- NaAgLiSb (#186): WC calculated band gap 0.0 eV
- Pb2Sn2SeSTe2 (#10): HSE06 calculated band gap 0.2 eV
- In2Al3As3P2 (Imm2): PBEsol calculated band gap 1.1 eV
- In5P4As (Imm2): HSEsol calculated band gap 1.0 eV
- CsRbPdCuCl6 (#119): HISS calculated band gap 0.0 eV
- Ga6P3SbAs2 (#8): HSEsol calculated band gap 0.9 eV
- PdCu4As (F-43m): HSE06 calculated band gap 0.0 eV
- alpha-quartz GeO2, shear strain of +4.5% between the [1-100] and [11-20] directions: M05 calculated band gap 6.5 eV [lab value: unstrained GeO2 (hexagonal, quartz type, P3121): band gap = 6.6 eV]
- TlCaRhI6 (#149): r2SCAN+D3(BJ)-ATM+SOC calculated band gap 1.0 eV
- KLiSe (#129): HSE06@PBE calculated band gap 3.6 eV
- CaSc2O4 (#63): DD-PBE0+SOC calculated band gap 5.1 eV
- CsKGaCl5 (#44): DD-RSH-CAM calculated band gap 7.4 eV
- FrGaO2 (#122), under biaxial strain of -2.4% in the (001) plane: HSE12 calculated band gap 5.1 eV
- Lu2Si2O7 (#12), under 4 GPa: HSE06 calculated band gap 6.6 eV [lab value: Lu2Si2O7 (C2/m) at ambient pressure: optical gap = 7.15 eV (10 K, exciton peak in synchrotron VUV luminescence excitation)]
- Pb4SnS3Se2 (#107): TASK calculated band gap 0.8 eV
- KNbO3 (Amm2), +1.6% biaxial strain in the (010) plane: r2SCAN calculated band gap 2.5 eV
- In2Ga2PSb3 (Cm), at 4.5 GPa: B1WC calculated band gap 1.1 eV
- Hf3ZrO8 (#12): mBJ calculated band gap 5.0 eV
- CaAg5Si (#123), cell parameters taken from CaPd5Si: HSE06 calculated band gap 0.0 eV
- Hg2InAlI4 (#1), under biaxial strain of +0.75% in the (001) plane: r2SCAN calculated band gap 2.1 eV
- Ba2AuSb (#38): HSE06 calculated band gap 0.0 eV
- BaMgZrSe4 (P4/nbm): DSH calculated band gap 4.1 eV
- Ba2Sr2Li3AgAs4 (#44): optB88-vdW calculated band gap 0.8 eV
- MgTa2C (#160): vdW-DF2 calculated band gap 0.0 eV
- BiFeO3 (R-3c): HSE06 calculated band gap 2.1 eV
- In2AlGaP2Sb2 (#8), biaxially strained by -2.4% in the (010) plane, cell otherwise fixed: HSE06 calculated band gap 1.3 eV
- Au3AlGa2O6 (C2/m), on the lattice of Ag3AlGa2O6: GW (G0W0@r2SCAN) calculated band gap 1.2 eV
- LaMn2Ge2N (#65): optB86b-vdW calculated band gap 0.0 eV
- BaLaCuS4 (#107): HSE06 calculated band gap 0.0 eV
- stannite Cu2ZnSnS4: r2SCAN calculated band gap 0.3 eV
- Ta2Zr2GeSi (P4mm): PBEsol calculated band gap 0.0 eV
- MgCN2 (#166): LDA calculated band gap 3.6 eV